Computed values

MACE-MPA-0+D3(BJ) (machine-learned potential) predicts that Al₄AsN₃ (P-43m) has a H_V (empirical estimate) of 7.508 GPa, a longitudinal acoustic velocity (polycrystalline average) of 7.845 km/s, an aggregate shear-wave velocity V_S of 3.664 km/s and a Debye characteristic temperature from elastic data of 527.8 K.
PBE predicts that Al₄PN₃ (P-43m) has a H_V (empirical estimate) of 12.69 GPa, a longitudinal acoustic velocity (polycrystalline average) of 9.477 km/s, an aggregate shear-wave velocity V_S of 5.375 km/s and a Debye characteristic temperature from elastic data of 758.4 K.
SevenNet-l3i5 (machine-learned potential) gives diamond-cubic Ge (Fd-3m) a H_V (empirical estimate) of 4.054 GPa, a longitudinal acoustic velocity (polycrystalline average) of 4.347 km/s, an aggregate shear-wave velocity V_S of 2.300 km/s and a Debye characteristic temperature from elastic data of 266.2 K. When it is measured, the microindentation hardness is 7.644 GPa, the longitudinal speed of sound is 5400 m/s (low frequency), the transverse speed of sound is 3.1 km/s (293 K) and the Debye temperature is 374 K.
GFN1-xTB (tight binding) gives α-Sn a H_V (empirical estimate) of 2.697 GPa, a longitudinal acoustic velocity (polycrystalline average) of 3.798 km/s, an aggregate shear-wave velocity V_S of 1.766 km/s and a Debye characteristic temperature from elastic data of 182.0 K. Experiment gives it a Debye temperature of 210 K (gray, calorimetric, low-temperature limit). Experiment gives Sn (I41/amd) a Vickers hardness of 5 kgf/mm², or 0.049 GPa (typical value), a longitudinal speed of sound of 3.39 km/s (polycrystal) and a transverse speed of sound of 1.67 km/s (polycrystal, 295 K).
PET-OMAD-S (machine-learned potential) predicts that zinc-blende GaSb has a H_V (empirical estimate) of 3.932 GPa, a longitudinal acoustic velocity (polycrystalline average) of 3.851 km/s, an aggregate shear-wave velocity V_S of 2.161 km/s and a Debye characteristic temperature from elastic data of 234.4 K. In the lab, it shows a Knoop hardness of 4.48 GPa (sphalerite, varies by 0.27 GPa with indenter orientation), a longitudinal speed of sound of 4.26 km/s (298 K), a transverse speed of sound of 2.52 km/s and a Debye temperature of 266 K.
PET-MAD-S 1.6 (machine-learned potential) gives Sn₃N₄ (I-43d) a H_V (empirical estimate) of 6.722 GPa. As measured, Sn3N4 (Fd-3m) has a Vickers hardness of 11 GPa (load 1 N).
PET-MAD-S 1.6 (machine-learned potential) gives B₄PN₃ (P-43m) a H_V (empirical estimate) of 39.05 GPa, a longitudinal acoustic velocity (polycrystalline average) of 13.77 km/s, an aggregate shear-wave velocity V_S of 8.925 km/s and a Debye characteristic temperature from elastic data of 1494 K.
PBE predicts that In₄SbAs₃ (P-43m) (remark: doubtful) has a H_V (empirical estimate) of 2.671 GPa, a longitudinal acoustic velocity (polycrystalline average) of 3.596 km/s, an aggregate shear-wave velocity V_S of 1.827 km/s and a Debye characteristic temperature from elastic data of 192.9 K.
MACE-MPA-0 (machine-learned potential) gives zinc-blende GaP (F-43m) a H_V (empirical estimate) of 6.224 GPa, a longitudinal acoustic velocity (polycrystalline average) of 5.810 km/s, an aggregate shear-wave velocity V_S of 3.209 km/s and a Debye characteristic temperature from elastic data of 386.5 K. Experiment gives it a Knoop hardness of 945 kgf/mm² (sphalerite, 25 g load), a longitudinal speed of sound of 6.32 km/s (298 K), a transverse speed of sound of 3.75 km/s and a Debye temperature of 446 K (300 K).
GFN1-xTB (tight binding) predicts that Ga3InAs4 (P-43m) has a H_V (empirical estimate) of 3.727 GPa, a longitudinal acoustic velocity (polycrystalline average) of 4.190 km/s, an aggregate shear-wave velocity V_S of 2.153 km/s and a Debye characteristic temperature from elastic data of 247.8 K.
LDA gives Ga₄P₃N (P-43m) a H_V (empirical estimate) of 9.184 GPa, a longitudinal acoustic velocity (polycrystalline average) of 6.347 km/s, an aggregate shear-wave velocity V_S of 3.626 km/s and a Debye characteristic temperature from elastic data of 463.7 K.
MACE-MPA-0 (machine-learned potential) gives In₄As₃P (P-43m) a H_V (empirical estimate) of 3.401 GPa, a longitudinal acoustic velocity (polycrystalline average) of 4.109 km/s, an aggregate shear-wave velocity V_S of 2.093 km/s and a Debye characteristic temperature from elastic data of 227.6 K.
CHGNet 0.3.0+D3(BJ) (machine-learned potential) gives AlSb (F-43m) a H_V (empirical estimate) of 0.255 GPa, a longitudinal acoustic velocity (polycrystalline average) of 3.629 km/s, an aggregate shear-wave velocity V_S of 0.627 km/s and a Debye characteristic temperature from elastic data of 69.66 K. In the lab, AlSb (F-43m) shows a Knoop hardness of 4 GPa, a longitudinal speed of sound of 4.91 km/s, a transverse speed of sound of 2.84 km/s and a Debye temperature of 292 K.
PBE gives zinc-blende InSb (F-43m) a H_V (empirical estimate) of 2.940 GPa, a longitudinal acoustic velocity (polycrystalline average) of 3.411 km/s, an aggregate shear-wave velocity V_S of 1.902 km/s and a Debye characteristic temperature from elastic data of 190.1 K. In experiments on InSb (F-43m), the microindentation hardness is 220 kgf/mm², or 2.16 GPa, the longitudinal speed of sound is 3.8 km/s, the transverse speed of sound is 1.91 km/s (293 K) and the Debye temperature is 200 K (zincblende, 0 K).
PET-MAD-S 1.6 (machine-learned potential) gives zinc-blende GaN (F-43m) a H_V (empirical estimate) of 16.64 GPa, a longitudinal acoustic velocity (polycrystalline average) of 7.416 km/s, an aggregate shear-wave velocity V_S of 4.247 km/s and a Debye characteristic temperature from elastic data of 624.6 K. As measured, GaN (F-43m) has a Knoop hardness of 1830 kgf/mm² (zincblende). As measured, GaN (P63mc) has a longitudinal speed of sound of 7.799 km/s (single crystal, average of measured single-crystal elastic constants), a transverse speed of sound of 4.44 km/s (from the single-crystal elastic constants) and a Debye temperature of 600 K (298 K).
MACE-MPA-0 (machine-learned potential) predicts that cubic BN has a H_V (empirical estimate) of 46.36 GPa, a longitudinal acoustic velocity (polycrystalline average) of 14.88 km/s, an aggregate shear-wave velocity V_S of 9.459 km/s and a Debye characteristic temperature from elastic data of 1704 K. When it is measured, the Knoop hardness is 49.03 GPa (cubic, approximate), the longitudinal speed of sound is 16000 m/s (zinc blende, orientational average, inelastic X-ray scattering), the transverse speed of sound is 10780 m/s (zincblende, orientational average, from measured elastic moduli) and the Debye temperature is 1700 K (zincblende).
GFN1-xTB (tight binding) gives zinc-blende BP a H_V (empirical estimate) of 20.38 GPa, a longitudinal acoustic velocity (polycrystalline average) of 10.88 km/s, an aggregate shear-wave velocity V_S of 6.824 km/s and a Debye characteristic temperature from elastic data of 978.0 K. Measurements on it find a Vickers hardness of 3500 kgf/mm² (microhardness) and a Debye temperature of 985 K.
PET-MAD-S 1.6 (machine-learned potential) predicts that Al₄AsP₃ (P-43m) has a H_V (empirical estimate) of 6.808 GPa, a longitudinal acoustic velocity (polycrystalline average) of 7.086 km/s, an aggregate shear-wave velocity V_S of 4.076 km/s and a Debye characteristic temperature from elastic data of 487.8 K.
GFN1-xTB (tight binding) gives ZB InP a H_V (empirical estimate) of 3.926 GPa, a longitudinal acoustic velocity (polycrystalline average) of 4.756 km/s, an aggregate shear-wave velocity V_S of 2.393 km/s and a Debye characteristic temperature from elastic data of 267.4 K. In the lab, it shows a microindentation hardness of 4.1 GPa, a longitudinal speed of sound of 5.13 km/s (zincblende, 300 K), a transverse speed of sound of 3.1 km/s (zincblende, 300 K) and a Debye temperature of 321 K.
GFN1-xTB (tight binding) gives In₄AsN₃ (P-43m) a H_V (empirical estimate) of 2.376 GPa, a longitudinal acoustic velocity (polycrystalline average) of 3.841 km/s, an aggregate shear-wave velocity V_S of 1.599 km/s and a Debye characteristic temperature from elastic data of 200.3 K.
PET-OMat-S+D3(BJ) (machine-learned potential) gives InAs (Pa-3) a H_V (empirical estimate) of 3.755 GPa, a longitudinal acoustic velocity (polycrystalline average) of 3.778 km/s, an aggregate shear-wave velocity V_S of 2.019 km/s and a Debye characteristic temperature from elastic data of 227.2 K. In experiments on InAs (F-43m), the longitudinal speed of sound is 4.28 km/s, the transverse speed of sound is 2.35 km/s and the Debye temperature is 249 K (bulk value). In experiments on InAs (sphalerite, F-43m), the microindentation hardness is 330 kgf/mm², or 3.24 GPa.
r2SCAN predicts that SnSi₇ (P-43m) has a H_V (empirical estimate) of 9.002 GPa, a longitudinal acoustic velocity (polycrystalline average) of 7.431 km/s, an aggregate shear-wave velocity V_S of 4.450 km/s and a Debye characteristic temperature from elastic data of 525.2 K.
GFN1-xTB (tight binding) predicts that Si₃Ge₅ (P-43m) has a H_V (empirical estimate) of 5.655 GPa, a longitudinal acoustic velocity (polycrystalline average) of 5.593 km/s, an aggregate shear-wave velocity V_S of 3.073 km/s and a Debye characteristic temperature from elastic data of 356.5 K.
spline MEAM (force field) gives diamond cubic Si a H_V (empirical estimate) of 7.277 GPa, a longitudinal acoustic velocity (polycrystalline average) of 8.388 km/s, an aggregate shear-wave velocity V_S of 4.548 km/s and a Debye characteristic temperature from elastic data of 556.5 K. Measurements on it find a Knoop hardness of 1150 kgf/mm², or 11.28 GPa (diamond, 300 K), a longitudinal speed of sound of 8430 m/s, a transverse speed of sound of 5.35 km/s (298 K, isotropic average from elastic moduli) and a Debye temperature of 645 K (cubic, single crystal).
PET-OMat-S (machine-learned potential) predicts that Ge₅SiN₈ (F-43m) has a H_V (empirical estimate) of 25.94 GPa, a longitudinal acoustic velocity (polycrystalline average) of 8.644 km/s, an aggregate shear-wave velocity V_S of 5.343 km/s and a Debye characteristic temperature from elastic data of 816.5 K.
PET-OMat-S (machine-learned potential) gives zinc-blende SiGe (F-43m) a H_V (empirical estimate) of 8.039 GPa, a longitudinal acoustic velocity (polycrystalline average) of 6.135 km/s, an aggregate shear-wave velocity V_S of 3.739 km/s and a Debye characteristic temperature from elastic data of 439.1 K.
GFN1-xTB (tight binding) predicts that AlAs (Pa-3) has a H_V (empirical estimate) of 5.365 GPa, a longitudinal acoustic velocity (polycrystalline average) of 5.119 km/s, an aggregate shear-wave velocity V_S of 2.854 km/s and a Debye characteristic temperature from elastic data of 352.1 K. As measured, AlAs (F-43m) has a longitudinal speed of sound of 5.7 km/s (approximate, derived from GaAs/AlAs superlattice line frequencies with elastic model, along growth axis, Raman folded acoustic phonons). As measured, AlAs (cubic, F-43m) has a Debye temperature of 417 K (300 K). As measured, AlAs (sphalerite, F-43m) has a microindentation hardness of 5 GPa (50 g load).
PBEsol predicts that In4Sb3P (P-43m) has a H_V (empirical estimate) of 3.381 GPa, a longitudinal acoustic velocity (polycrystalline average) of 3.760 km/s, an aggregate shear-wave velocity V_S of 2.024 km/s and a Debye characteristic temperature from elastic data of 210.8 K.
PBEsol predicts that InB₃P₄ (P-43m) (remark: doubtful) has a H_V (empirical estimate) of 10.76 GPa, a longitudinal acoustic velocity (polycrystalline average) of 7.561 km/s, an aggregate shear-wave velocity V_S of 4.300 km/s and a Debye characteristic temperature from elastic data of 582.2 K.
PBE gives In₃GaSb₄ (P-43m) (remark: doubtful) a H_V (empirical estimate) of 2.673 GPa, a longitudinal acoustic velocity (polycrystalline average) of 3.428 km/s, an aggregate shear-wave velocity V_S of 1.828 km/s and a Debye characteristic temperature from elastic data of 185.3 K.
GFN1-xTB (tight binding) predicts that B₄SbAs₃ (P-43m) has a H_V (empirical estimate) of 17.12 GPa, a longitudinal acoustic velocity (polycrystalline average) of 7.135 km/s, an aggregate shear-wave velocity V_S of 4.403 km/s and a Debye characteristic temperature from elastic data of 602.4 K.
r2SCAN gives SnGe (F-43m) a H_V (empirical estimate) of 5.440 GPa, a longitudinal acoustic velocity (polycrystalline average) of 4.333 km/s, an aggregate shear-wave velocity V_S of 2.555 km/s and a Debye characteristic temperature from elastic data of 275.0 K.